Calculated properties

U₂N₂Se (P3̄m1) was studied in PBEsol+SOC (remark: doubtful), where its net magnetization equals 0.4 μB per atom.
Ce₂Li₂O₂TeS (Imma) was studied in HSEsol, where its net magnetization equals 0.2 μB per atom.
Mn₂CoGe (P4/mmm) (+1.5% biaxial strain parallel to (001)) was studied in PBEsol+SOC, where its net magnetization equals 1.3 μB per atom. Measurements on unstrained Mn2CoGe (F-43m) find a saturation moment per atom of 0.7475 μB (polycrystal, 5 K, SQUID).
Within DFT-PBEsol, WRuCu (I4mm) (on the lattice of NbRuCu) is found to have a net magnetization of 0.1 μB per atom.